r2SCAN meta-GGA gives CsCl-type rhodium aluminide (at 3 GPa) (remark: without LO-TO splitting) an ω_max(Γ) of 300 cm-1. GGA-PBE gives double perovskite Ba2YBiO6 (space group Fm-3m) (on the lattice of Ba2YNbO6) (remark: without LO-TO splitting) an ω_max(Γ) of 749 cm-1. As measured, GaS (P63/mmc) has a highest zone-centre phonon of 357.6 cm⁻¹ (β, 298 K, A1g mode, Raman). vdW-DF-C09 predicts that beta-gallium(II) sulfide (space group P63/mmc) (remark: without LO-TO splitting) has an ω_max(Γ) of 364 cm-1. In the lab, Si0.5Ge0.5 (diamond-type random alloy, Fd-3m) shows a highest zone-centre phonon of 490 cm⁻¹ (film, 300 K, Raman scattering). Tersoff (force field) gives ordered Si0.5Ge0.5 (space group P3m1) (at 4 GPa) (remark: without LO-TO splitting) an ω_max(Γ) of 538 cm-1.